First-principles data

InSbSe3 (R3m) by vdW-DF-cx => formation energy from the elements -0.4 eV per atom
GaIn2Al3Se6, freestanding sheet by MS2 (remark: doubtful: it includes the strain energy of another functional's geometry) => formation energy from the elements -0.7 eV per atom
W5Ti (Cmmm) by PBE => formation energy from the elements -0.1 eV per atom
PdPtS2 (I4122) by LDA (remark: doubtful: it includes the strain energy of another functional's geometry) => formation energy from the elements -0.5 eV per atom
Ge3Hf3N8 (C2) by LAK (remark: doubtful: it includes the strain energy of another functional's geometry) => formation energy from the elements -0.9 eV per atom
TiHfN (Cmmm) by SevenNet-l3i5 (machine-learned potential) => formation energy from the elements -1.3 eV per atom
Al2Ga2In4SbAs7 (Amm2) by PBEsol => formation energy from the elements -0.2 eV per atom
Zn6S2Se3Te (Pm) by MACE-MPA-0 (machine-learned potential) => formation energy from the elements -0.7 eV per atom
TaV2MoO6 (R3) by vdW-DF (remark: doubtful: it includes the strain energy of another functional's geometry) => formation energy from the elements -2.3 eV per atom
Ba2N (R-3m) by LDA => formation energy from the elements -0.9 eV per atom
SiSn (R-3m) by MACE-MPA-0 (machine-learned potential) => formation energy from the elements 0.2 eV per atom
Ga5AsSb4 (R3m) by r2SCAN => formation energy from the elements -0.3 eV per atom
Ru5NbTi4 (P4/m) by LDA (remark: doubtful: it includes the strain energy of another functional's geometry) => formation energy from the elements -0.7 eV per atom
Li3NaH8N4 (C2) by PBEsol => formation energy from the elements -0.5 eV per atom
wurtzite ZnSe (P6_3mc) by PET-OMAD-S+D3(BJ) (machine-learned potential) => formation energy from the elements -0.6 eV per atom; vs experiment: ZnSe (F-43m): formation enthalpy -164 kJ/mol (experimental value from handbooks)
PbSnSi2Ge4 (Pm) by LDA => formation energy from the elements 0.2 eV per atom
Al4CdZnO8 (Amm2) by SevenNet-0 (machine-learned potential) => formation energy from the elements -2.4 eV per atom
SrSnS3 (Pnma) by PBE (remark: doubtful: it includes the strain energy of another functional's geometry) => formation energy from the elements -1.1 eV per atom
PtPd3Te4 (P-3m1) by PBEsol => formation energy from the elements -0.3 eV per atom
Zn4SeS3 (P-43m) by SCAN => formation energy from the elements -0.9 eV per atom
Sb4SeS5, freestanding sheet by r2SCAN (remark: doubtful: it includes the strain energy of another functional's geometry) => formation energy from the elements -0.3 eV per atom
ReMoS2Te2 (Imm2) by PET-MAD-S 1.6 (machine-learned potential) => formation energy from the elements -0.6 eV per atom
CuCo (P-3m1) by SevenNet-l3i5 (machine-learned potential) => formation energy from the elements 0.0 eV per atom
α-CaH2 by PBE+D3 (remark: doubtful: it includes the strain energy of another functional's geometry) => formation energy from the elements -0.6 eV per atom; vs experiment: formation enthalpy -186.2 kJ/mol, or -0.6433 eV/atom (298 K)